First-principles data

- Ba7LaMnNb15O48 (P1): r2SCAN meta-GGA incompressibility 102 GPa
- CdAl2SiSb4 (I-42m): G0W0 with spin-orbit coupling computed bandgap energy 1.41 eV
- Ag2S (P212121): r2SCAN meta-GGA mean atomic volume 19.9 A^3/atom [experiment: Ag2S (P21/c): volume = 18.95 Å³/atom (diffraction)]
- LiRuRhSn (F-43m), (110) face: r²SCAN+rVV10 work function Φ 4.47 eV
- Cd2Si2As3P (C2): B3LYP formation energy per atom -0.21 eV atom⁻¹
- As2O3 (Pnn2): r2SCAN meta-GGA mean atomic volume 16.8 A^3/atom [experiment: As2O3 (P21/c): volume = 16.34 Å³/atom (298 K, diffraction)]
- Sr3Pt2 (R-3): r²SCAN+rVV10 formation energy per atom -0.77 eV atom⁻¹
- ZrTi2N3 (P3112): r2SCAN meta-GGA magnetic moment 0.00 μ_B/atom
- HfRuTe4 (Pnma), (101) face: r²SCAN+rVV10 surface energy σ 0.67 J m-2
- Ag2VO4 (R-3m), (01-12) surface: r2SCAN meta-GGA surface energy σ 0.35 J m-2
- Si3C3H4 (Imm2), neutral vacant Si site (Va_Si): r2SCAN meta-GGA ΔM_tot per vacancy 0.00 μ_B
- Mg4Ir7As6 (Im-3m): r2SCAN meta-GGA shear modulus G 72 GPa, Young's modulus 190 GPa
- wurtzite MnTe: HSE06 hybrid DFT formation energy per atom -0.74 eV atom⁻¹ [experiment: MnTe (P63/mmc): formation enthalpy = -109 kJ/mol (at 298 K, from electromotive forces at 300–450 K)]
- Ti6Sn4W3MoO32 (P1): r2SCAN meta-GGA incompressibility 83 GPa
- MgNi2H3 (I4/mmm): r2SCAN meta-GGA formation energy per atom -0.19 eV atom⁻¹
- Ca3WO6 (R-3): GGA-PBEsol magnetic moment 0.00 μ_B/atom
- MnFe3CoAs4 (Cm): r2SCAN meta-GGA (remark: the magnetic order is undecided) magnetic moment 0.00 μ_B/atom
- Ti3O (P-31c): r²SCAN+rVV10 formation energy per atom -1.56 eV atom⁻¹
- RaIr2P2 (P3221): r2SCAN meta-GGA ρ 11.01 g/cm³, ΔE vs. competing phases 73 meV per atom, cohesion energy 5.34 eV atom⁻¹
- Ni3Sb (Pmmn): r2SCAN meta-GGA magnetic moment 0.00 μ_B/atom
- MoIrPd (P2/m): r2SCAN meta-GGA mean atomic volume 14.8 A^3/atom
- CdAl2GeAs4 (I-42m): r²SCAN+rVV10 formation energy per atom -0.36 eV atom⁻¹
- BaZn2As2 (P-3m1): r2SCAN meta-GGA formation energy per atom -0.80 eV atom⁻¹
- Cd2In2Te5 (C2): DD-r²SCANH with spin-orbit coupling computed bandgap energy 1.40 eV
- CsCuPd3Se4 (P3m1), (01-11) surface: r²SCAN+rVV10 (remark: may be polar) surface energy σ 0.52 J m-2
- LaTaON2 (Pna21), (100) surface: r2SCAN meta-GGA surface energy σ 1.51 J m-2
- Cu4Mg3TeO8 (R-3m): HSE06 hybrid DFT computed bandgap energy 1.56 eV
- KLa2AlSe5 (I4/mcm): r²SCANh computed bandgap energy 1.63 eV
- Ba6In2Al10O23(O2) (C2): r2SCAN meta-GGA ρ 4.36 g/cm³, ΔE vs. competing phases 68 meV per atom, cohesion energy 5.88 eV atom⁻¹
- NaPt2Al (P4/mmm), (001) face: r²SCAN+rVV10 work function Φ 1.91 eV
- Cu16Zn8TiSi7Te16S16 (P2): r²SCAN with spin-orbit coupling electronic band gap Eg at the r²SCAN+SOC level 0.77 eV
- CoZr7Br6 (R-3): r2SCAN meta-GGA magnetic moment 0.00 μ_B/atom